Formula; Space group; Case; Method; Remark; Result; experimental value
tetragonal Sc3GaN4; No. 139; -; DFT (PBE); -; "mass per unit volume 4.828 g/cm³; mean NN distance 2.222 Å; length of lattice vector a 4.482 Å; c lattice constant 17.84 Å"; -
chalcopyrite MgSiN2; -; -; SevenNet-l3i5 (machine-learned potential); -; average volume per atom 10.8 Å³/atom; -
rhombohedral Mo3TaN4; No. 166; -; DFT (PBE); -; average volume per atom 10.4 Å³/atom; -
rhombohedral perovskite RbGeI3; -; +1.5% biaxial strain parallel to (10-10); rSCAN; doubtful: the k-mesh, or the interpolation on it, may be too coarse; calculated band-gap energy 1.25 eV; -
monoclinic Zn5Mg3O8; No. 6; [001], [010] shear strain component = +2.25%; DFT (PBE); doubtful: the differences between the cells may be largely numerical noise or rounding; reciprocal of the direction-averaged inverse hole effective mass 0.749 m0; -
tetragonal TaYO4; No. 115; at 2.5 GPa; HSE06@PBE; -; calculated lowest direct band-gap energy E_dir 4.822 eV; TaYO4 (C2/c) at ambient pressure: optical gap = 5.0 eV (single crystal, absorption edge from Tauc plots of polarized transmittance)
layered CoLiO2; No. 166; -1.5% biaxial strain parallel to (11-20); DFT (PBEsol); without LO-TO splitting; top zone-centre optical mode 599 cm⁻¹; unstrained CoLiO2 (rhombohedral layered, R-3m): highest zone-centre phonon = 595 cm⁻¹ (Raman spectroscopy)
TiO2; Pnma; +3% biaxial strain in the (010) plane; DFT (PBEsol); -; "longest O–neighbour distance in the first coordination sphere 2.049 Å; perpendicular strain ε_⊥ along the (010) normal -2.360 %"; -
tetragonal NiCo5W2Ti2; No. 123; -; r2SCAN meta-GGA; -; magnetic moment per atom 0.68 μB/atom; -
beta-BeO; -; +1% biaxial strain parallel to (001); PET-OMat-S (machine-learned potential); -; "strain energy 1.892 meV atom⁻¹; average in-plane stress (tensile positive) 4.119 GPa"; -
orthorhombic NbIrS; No. 31; -; DFT-LDA; -; average volume per atom 17.4 Å³/atom; -
Ru2B3; P63/mmc; +1% biaxial strain in the (0001) plane, other dimensions held; DFT (PBEsol); -; frequency of the lowest Γ-point optical mode (negative values denote imaginary frequencies) 121.0 cm⁻¹; -
monoclinic Nb2SrC2; No. 10; -; PET-OMat-S (machine-learned potential); -; formation energy 0.08 eV/atom; -
Mo4S7Se; Cm; -; MACE-MPA-0+D3(BJ) (machine-learned potential); -; "G_H 43.76 GPa; E_VRH 111.5 GPa; Poisson's ratio (Hill) 0.274"; -
rhombohedral ZnMn7O12; No. 148; -; PBE+U; -; formation energy -1.85 eV/atom; -
tetragonal ZnHg2S3; No. 119; -; DFT (PBEsol); -; "G_H 20.17 GPa; E_VRH 54.87 GPa; elastic stiffness coefficient c11 97.21 GPa; elastic stiffness coefficient c12 38.97 GPa; elastic stiffness coefficient c13 58.32 GPa; elastic stiffness coefficient c33 83.70 GPa"; -
monoclinic Hf3CN2; No. 12; -; AM05; doubtful: it includes the strain energy of another functional's geometry; energy per atom referenced to the C2/m-ordered phase with 44% unlike pairs -5.647 meV atom⁻¹; -
In2TeSe; R3m; -; DFT-LDA; -; frequency of the lowest Γ-point optical mode (negative values denote imaginary frequencies) 35.96 cm⁻¹; -
MgCdZn6O8; Cm; +0.5% biaxial strain in the (001) plane; r2SCAN+D3(BJ)-ATM; -; calculated lowest direct band-gap energy E_dir 1.285 eV; -
monoclinic PdCo6; No. 12; -; DFT (PBE); -; magnetic moment per atom 1.48 μB/atom; -
tetragonal InYN2; No. 129; +1.5% biaxial strain parallel to (001); HSE06@PBE; -; calculated band-gap energy 1.71 eV; -
trigonal PbBrI; No. 156; +1.6% biaxial strain parallel to (0001); r2SCAN+rVV10; -; calculated lowest direct band-gap energy E_dir 2.734 eV; -
monoclinic Mo2WN3; No. 8; -; DFT (PBEsol); doubtful: it includes the strain energy of another functional's geometry; energy per atom referenced to the C2/m-ordered phase with 50% unlike pairs 0.682 meV atom⁻¹; -
monoclinic SnCuAg2; No. 6; -; PET-MAD-S 1.6 (machine-learned potential); -; frequency of the lowest Γ-point optical mode (negative values denote imaginary frequencies) 51.91 cm⁻¹; -
2H-SiC; No. 186; -0.75% biaxial strain parallel to (0001); PBE0@PBE; -; calculated lowest direct band-gap energy E_dir 5.850 eV; unstrained SiC (cubic, F-43m): smallest direct gap = 6.0 eV (300 K)
WAsBr; -; nanosheet, both in-plane lattice constants changed by -1%; rev-vdW-DF2; -; vacuum work function 4.51 eV; -
Sm-type Li; -; ε_[0001] = +2%, uniaxial; BLYP; without LO-TO splitting; top zone-centre optical mode 264 cm⁻¹; -
orthorhombic NbTaP2; No. 44; ε_[100] = -1%, uniaxial; DFT (PBE); -; average volume per atom 15.9 Å³/atom; -
hexagonal Al3GdBC2; No. 186; -; PBE+U; -; formation energy -0.11 eV/atom; -
rock-salt LaSb; No. 225; +1% biaxial strain parallel to (001); DFT (PBEsol); -; average volume per atom 34.1 Å³/atom; unstrained LaSb (Fm-3m): volume = 34.35 Å³/atom (diffraction)
tetragonal Zr2CaPbO6; No. 123; -; r2SCAN meta-GGA; -; formation energy -3.03 eV/atom; -
cubic BaZrO3; Pm-3m; +2.4% uniaxial strain along [001], other dimensions held; DFT (PBEsol); -; "strain energy 7.446 meV atom⁻¹; longitudinal stress in uniaxial tension (+) or compression (−) 6.800 GPa"; -